First-principles data

When ZnSe (F-43m) is measured, the volume is 22.55 Å³/atom (diffraction).
Task: estimate the PBEsol result for ZnSe (zinc selenide).
Answer: mean atomic volume 22 Å^3/atom

Task: estimate the PBEsol result for HfNi4S4 [I-42m].
Answer: mean atomic volume 16 Å^3/atom

Task: estimate the CHGNet 0.3.0+D3(BJ) (machine-learned potential) result for beta-oxygen (at 1.5 GPa).
Answer: mean atomic volume 16 Å^3/atom

Q: What does r2SCAN give for Ag3 Au8 [C2/m, no. 12] (+3% (001) biaxial strain)?
A: The mean atomic volume is 18 Å^3/atom.

Task: estimate the PBEsol result for Cu2 Ga2 S1 Se2 Te1 [P1, no. 1].
Answer: mean atomic volume 22 Å^3/atom

In experiments on S1 Si1 U1 (P4/nmm), the volume is 19.59 Å³/atom (diffraction).
Task: estimate the PBEsol result for S1 Si1 U1 [P4/nmm, no. 129].
Answer: mean atomic volume 18 Å^3/atom

Q: What does HSE06 give for Cs2AgRhCl6 [Fm-3m]?
A: The mean atomic volume is 27 Å^3/atom.

Task: estimate the GFN1-xTB (tight binding) result for Ga2PAs [P4/mmm].
Answer: mean atomic volume 19 Å^3/atom